Simulation summary

| formula | space group | system | theory | result | experimental value |
|---|---|---|---|---|---|
| Be2(NH3)B2N2F4 | R3 | (0001) surface | r2SCAN+rVV10 | surface energy 0.2 J/m2 | - |
| ordered HgW<sub>1.5</sub>Mo<sub>0.5</sub>Se<sub>3</sub>S | P-3m1 | - | hybrid DFT (HSE06) | calculated bandgap 0.7 eV | - |
| HfGeS3 | Pnma | - | hybrid DFT (HSE06) | calculated smallest valence-to-conduction band separation at the same k-point 1.79 eV | - |
| F<sub>6</sub>Na<sub>2</sub>OW | Cm | - | BSE on r2SCAN | O K-edge linear dichroism 7.81 Mb; BSE core-exciton binding energy of the first O K-edge peak 5.5 eV | - |
| BiIn2Te4 | I4/m | (301) surface | r2SCAN+rVV10 | surface energy 0.3 J/m2 | - |
| vanadium dioxide | I4/m | - | DFT (r2SCAN) | density 3.83 g/cc; energy relative to competing phases 79 meV per atom; E<sub>coh</sub> 6.01 eV/atom | VO2 (monoclinic, P21/c): cohesive energy 5.9241 eV per atom (0 K); VO2 (P21/c): density 4.65 g/cm³ (specific gravity) |
| iron monoboride | Pnma | - | DFT-PBEsol | average volume per atom 8 Å3/atom | volume 8.23 Å³/atom (300 K, diffraction) |
| Ba<sub>4</sub>O<sub>3</sub> | R-3m | - | r2SCAN+rVV10 | ΔH<sub>f</sub> -2.4 eV/atom | - |